[G0W0 and the Wannier-Mott model, for the lowest exciton, which may be dark or indirect] chalcopyrite CuGaS2, single point on the r2SCAN geometry (remark: with the binding by the Wannier–Mott model): calculated optical energy gap = 2.13 eV [measured: band gap 2.4 eV (chalcopyrite, direct)]
[G0W0 and the Bethe-Salpeter equation, for the lowest exciton, which may be dark or indirect] YVO4 [I4_1/amd], single point on the r2SCAN geometry: calculated optical energy gap = 3.94 eV [measured: band gap 3.7 eV (phosphor host, Eu activated)]
[G0W0 and the Wannier-Mott model, for the lowest exciton, which may be dark or indirect] cubic Cu3N, single point on the r2SCAN geometry (remark: estimated for the indirect exciton, with the direct one at 1.39 eV, and with the binding by the Wannier–Mott model): calculated optical energy gap = 0.74 eV [measured: optical gap 1.92 eV (anti-ReO3, UV-vis absorption)]
[G0W0 and the Bethe-Salpeter equation, for the lowest exciton, which may be dark or indirect] Pb2VO2(SeO3)2Cl [P2_1], single point on the r2SCAN geometry (remark: estimated for the indirect exciton, with the direct one at 2.38 eV): calculated optical energy gap = 2.33 eV [measured: Pb2VO2(SeO3)2Cl (monoclinic): band gap 2.41 eV]
[G0W0 and the Bethe-Salpeter equation, for the lowest exciton, which may be dark or indirect] double perovskite La2MgTiO6, single point on the r2SCAN geometry: calculated optical energy gap = 4.42 eV
[G0W0 and the Wannier-Mott model, for the lowest exciton, which may be dark or indirect] 1T-ZrSe2 [P-3m1], on the r2SCAN+rVV10 structure (remark: estimated for the indirect exciton, with the direct one at 1.98 eV, and with the binding by the Wannier–Mott model): calculated optical energy gap = 1.17 eV [measured: band gap 1.18 eV]
[G0W0 and the Bethe-Salpeter equation, for the lowest exciton, which may be dark or indirect] BaSrTi2O6 [Fm-3m], single point on the r2SCAN geometry: calculated optical energy gap = 2.97 eV [measured: Ba0.5Sr0.5TiO3 (alloy, Pm-3m): optical gap 3.2 eV (film, spin-coated at 8000 rpm on Si(100), annealed 850 C, reflectance Tauc plot)]
[r2SCAN+rVV10 with independent particles and G0W0's gap, where absorption reaches 1 per μm] chalcopyrite AgInSe2, at the r2SCAN+rVV10 geometry: calculated optical energy gap = 1.16 eV [measured: band gap 1.2 eV]